DFT results

Calculations on Te2SeSO8 in Cm (+1% uniaxial strain along [010]) with PET-OMat-S (machine-learned potential) yield an average volume per atom of 16.4 Å3/atom.

Calculations on Nb2Cu in P63/mmc (at 10 GPa) with MACE-MPA-0 (machine-learned potential) yield an average volume per atom of 15.4 Å3/atom.

Calculations on RbAg3I6 in Cmmm with PBEsol yield an average volume per atom of 35.9 Å3/atom.

With PET-OMat-S (machine-learned potential), we obtain for Pb4SnS2Se3 in R3m an average volume per atom of 28.4 Å3/atom.

With PBEsol, we obtain for InYAl2N4 in P3m1 an average volume per atom of 13.4 Å3/atom.

Calculations on AgLiIn2Te4 in Fmm2 with PBEsol yield an average volume per atom of 32.4 Å3/atom.

Calculations on LaCoIn6 in P4/mmm with vdW-DF-cx yield an average volume per atom of 24.0 Å3/atom.

Calculations on chlorothiazide (C7H6ClN3O4S2) in P1 (+0.5% biaxial strain in the (001) plane) with r2SCAN+D3(BJ)-ATM yield an average volume per atom of 11.4 Å3/atom. Measurements on unstrained C7H6ClN3O4S2 (P1) find a volume of 11.34 Å³/atom (130 K, diffraction).

Calculations on Sc4GeTe3 in Cmmm (P2/m order) with r²SCAN yield an average volume per atom of 24.6 Å3/atom.

With GAM, we obtain for CsOsBr6 in R-3m (at 1 GPa) an average volume per atom of 35.9 Å3/atom.

With MS0, we obtain for BC8 Si (+3.6% uniaxial strain along [001]) an average volume per atom of 18.7 Å3/atom. In the lab, unstrained Si (Ia-3) shows a volume of 18.26 Å³/atom (diffraction).

With HSE06+D3, we obtain for N in P63/mmc (remark: doubtful: two programs disagree under rev-vdW-DF2) an average volume per atom of 21.6 Å3/atom.

Calculations on Ge2Si11C in Imm2 (at 12 GPa) with PBEsol yield an average volume per atom of 16.9 Å3/atom.

With rev-vdW-DF2, we obtain for CuP2MoSe6 in C2/m an average volume per atom of 21.7 Å3/atom.

Calculations on C17H15NO4 in P1 (-2% biaxial strain in the (001) plane) with r2SCAN+D3(BJ) yield an average volume per atom of 9.2 Å3/atom. As measured, unstrained C17H15NO4 (P1) has a volume of 10.02 Å³/atom (293 K, diffraction).

With SevenNet-0 (machine-learned potential), we obtain for Mg2SnS2Te in P3m1 an average volume per atom of 22.9 Å3/atom.